Computed values

According to r2SCAN, PtSb in P21/m has a formation enthalpy of -0.36 eV per atom. In experiments on PtSb (P63/mmc), the formation enthalpy is -105 kJ/mol (298.15 K, direct synthesis calorimetry).

According to r²SCAN+U, Li5Mn2Fe3O10 in P-1 has a formation enthalpy of -2.00 eV per atom.

According to r²SCAN+U+rVV10, CsTl2MnBr5 in I4/mcm has a formation enthalpy of -1.31 eV per atom.

According to r²SCAN+U+rVV10, NH4VO(PO4)·H2O in P21 has a formation enthalpy of -1.54 eV per atom.

According to r2SCAN, LiCa3P2H in Pnma has a formation enthalpy of -1.17 eV per atom.

At the r2SCAN level, Sr3Pd4Ge4 in Immm shows a formation enthalpy of -0.77 eV per atom.

At the r2SCAN level, CaY2Ge4O12 in Cmme shows a formation enthalpy of -2.60 eV per atom.

According to r²SCAN+U, MnW(PO4)2 in P21/m has a formation enthalpy of -2.30 eV per atom.

At the r²SCAN+U level, Fe11TiO16 in Pnnm shows a formation enthalpy of -1.80 eV per atom.

According to r2SCAN, CsCu2GeF8 in C2/m has a formation enthalpy of -2.27 eV per atom.

According to r2SCAN, PbLuAuS3 in Cmcm has a formation enthalpy of -1.20 eV per atom.

According to r2SCAN, Cu2TiIn in P63/mmc has a formation enthalpy of -0.11 eV per atom.